Computed values

According to DFT-LDA, Fe3CoNi8 in #10 (+1.5% axial strain in the [001] direction) has a total magnetic moment per atom of 1.29 μB per atom.
At the r²SCAN level, C in #227 (ε_biax = +3.6% in the (001) plane) shows a computed direct band gap of 4.913 eV. As measured, unstrained C (diamond, Fd-3m) has a smallest direct gap of 7.3 eV.
At the DFT-LDA level, Te-I shows a mean atomic volume of 31.3 Å3/atom. Measurements on it find a volume of 33.94 Å³/atom (diffraction).
At the PET-OMAD-S (machine-learned potential) level, Ge3Si3N8 in Pm (-1.6% biaxial strain in the (001) plane) shows a strain-induced change in total energy of 7.098 meV/atom and an average of the two in-plane principal stresses (tension taken as positive) of -6.306 GPa.
At the GGA-PBE level, SrCaSTe in R3m (+2% uniaxial strain along [0001]) shows a computed direct band gap of 2.255 eV.
At the Tersoff (force field) level, Ge7Si3 in #160 (+3% axial strain in the [0001] direction) shows a mean atomic volume of 22.2 Å3/atom.
At the vdW-DF-cx level, Nb3Au in Pm-3n shows a D(E) averaged from about 0.2 eV below to about 0.2 eV above EF of 1.463 states/eV per atom.
According to r²SCAN, Pt2SeTe3 in P-1 (remark: doubtful: it includes the strain energy of another functional's geometry) has an E_form of -0.41 eV/atom.
At the WC level, V2SnGe in #47 shows a D(E) averaged from about 0.2 eV below to about 0.2 eV above EF of 0.830 states/eV per atom and an average Fermi velocity of 3.598 10⁵ m/s.
According to PBE0@PBE, Cs2RbF3 in #139 (+2.4% equibiaxial strain in (110), other strain components zero) has a computed direct band gap of 7.922 eV.
According to GGA-PBEsol, L12 HfRh3 (ε_biax = -1.2% in the (001) plane) has a lowest optical-branch frequency at the BZ center (negative for an imaginary mode) of 135.7 cm^-1.
At the GGA-PBEsol level, BeCu3O4 in #156 shows an E_form of -0.99 eV/atom.
At the GGA-PBE level, HfZr7N8 in #139 ([100] axis strained by +2%, remaining dimensions unchanged) shows a mean nearest-neighbour (NN) spacing of 2.286 Å, a distance from zirconium to the closest atom in its first coordination shell of 2.288 Å and a longest Zr–X distance (X = first-shell neighbor) of 2.339 Å.
At the GFN1-xTB (tight binding) level, W3MoSe8 in #44 (ε_biax = -2% in the (010) plane) shows a computed direct band gap of 1.349 eV.
At the r²SCAN level, ScAlN2 in #33 shows an E_form of -1.77 eV/atom.
According to HSE, a sheet of MnSb2Se2Te2 has a total magnetic moment per atom of 0.71 μB per atom.
According to HSE, Ba2LiScO4 in P4/mmm has a computed E_gap of 3.11 eV.
At the r²SCAN+rVV10 level, GaBN2 in P-62m (at 1 GPa) shows a mean atomic volume of 11.0 Å3/atom.
At the RPBE level, SrHfSb6 in Cm (at 3 GPa) shows a D(E) averaged from about 0.2 eV below to about 0.2 eV above EF of 0.448 states/eV per atom.
At the PBE+U level, Ba4MnRe2O12 in #166 shows an E_form of -2.74 eV/atom.
At the r²SCAN level, Cu2MnSiO4 in #7 shows a total magnetic moment per atom of 0.62 μB per atom.
At the PBE+U level, MgNi2Ta2O8 in C2/c shows an E_form of -2.69 eV/atom.
At the GGA-PBE level, PtNiSi2 in #31 (ε_biax = -1.6% in the (100) plane) shows a mean atomic volume of 13.7 Å3/atom.
At the rev-vdW-DF2 level, Ga8N5As3 in #156 (remark: doubtful) shows a c-axis length of 32.20 Å.